DFT results

orthorhombic MgScAlO4 (Imma, No. 74) / DFT (r2SCAN) / average volume per atom 10 Å³ per atom
trigonal SrAlOsO6 (P312, No. 149) / DFT (r2SCAN) / average volume per atom 13 Å³ per atom
tetragonal CeRhAsO (P4/nmm, No. 129) / DFT (r2SCAN) / average volume per atom 17 Å³ per atom
hexagonal V4AuC3 (P6_3/mmc, No. 194) / DFT (r2SCAN) / average volume per atom 11 Å³ per atom
Rb2Nb(IO3)6 (R-3) / DFT (r2SCAN) / average volume per atom 17 Å³ per atom
tetragonal V4Mo3Sn (P4/mmm, No. 123) / DFT (r2SCAN) / average volume per atom 15 Å³ per atom
tetragonal MgTiIrIn (P4mm, No. 99) / DFT (r2SCAN) / average volume per atom 18 Å³ per atom
spinel HgAl2Se4 / DFT (r2SCAN) / average volume per atom 23 Å³ per atom; vs experiment: HgAl2Se4 (I-4): volume = 24.99 Å³/atom (diffraction)